Simulation summary

| Crystal | Symmetry | Case | Method | Computed band gap [eV] | measured |
|---|---|---|---|---|---|
| w-boron nitride | P6₃mc, no. 186 | - | r2SCANh | 6.56 | BN (hexagonal, P63/mmc): band gap = 6.4 eV (approximate) |
| TaAlPb₂O₆ | P4/mmm, no. 123 | - | revTPSS | 1.41 | - |
| ZnSn5O6 | P4mm | - | HSE06@PBE | 0.95 | - |
| Ni₂PdPt₃Co₂ | Pmm2, no. 25 | -3% biaxial strain parallel to (100), zero out-of-plane strain | GGA-PBE | 0.00 | - |
| yttrium tantalate (YTaO₄) | P4̄m2, no. 115 | pressurized to 5 GPa | GW (G₀W₀@PBE) | 3.68 | YTaO4 (P2/c): optical gap = 5.1 eV (at an unstated temperature, from absorption and luminescence, on a powder) |
| Ca2Ge | P63/mmc | - | DFT-LDA | 0.00 | - |
| SnGeSeTe | Pm | +0.8% uniaxial strain along [010] | DFT-LDA | 0.26 | - |
| Li₇NaO₄ | Cm, no. 8 | +0.5% (010) biaxial strain | GGA-PBEsol | 4.24 | - |
| InBAlN3 | P21 | -3.6% uniaxial strain along [010], other dimensions held | HSE06@PBE | 3.58 | - |
| Au6CSi2 | P-62m | at 16 GPa | PW91 | 0.00 | - |
| HfSSe | - | sheet | HSE | 1.42 | - |
| Sn₂LaKO₆ | P4/mmm, no. 123 | - | PBE0 | 3.92 | - |
| Zr₃HfO₈ | Amm2, no. 38 | - | PBE0@PBE | 6.89 | - |
| Al3PAs2 | P3m1 | on the lattice of Ga3PAs2 | GGA-PBE | 1.49 | - |
| Al₂GaSb₃ | P3m1, no. 156 | - | GW (G₀W₀@PBE) | 1.06 | - |
| HfZr2Al2N5 | R-3m | on the lattice of HfZr2V2N5 | WC | 0.00 | - |
| ZrZnH₆ | R3̄m, no. 166 | - | rSCAN | 0.00 | - |
| indium monosulfide (InS) | - | isolated sheet | LDA (VWN) | 1.83 | - |
| Ga2AlAs3 | Imm2 | -0.75% biaxial strain in the (001) plane | HSE06@PBE | 1.74 | - |
| anatase titanium dioxide | I4₁/amd, no. 141 | [110]–[001] shear strain: +4.5% | DFT-LDA | 2.04 | unstrained TiO2 (anatase, I41/amd): band gap = 3.2 eV |
| Zr₂BiKO₆ | P4/mmm, no. 123 | - | HSE06@PBE | 3.56 | - |
| LaVSe2Te2 | P-6m2 | - | DFT-LDA | 0.00 | - |
| Zr₂SrBaO₆ | Amm2, no. 38 | [100]–[010] shear strain: +2.25% | HSE06@PBE | 5.07 | - |
| clinoenstatite-type magnesium metagermanate | - | - | r2SCAN+D3(BJ) | 3.16 | MgGeO3 (Pbca): optical gap = 5.68 eV (polycrystal, 295 K, diffuse reflectance) |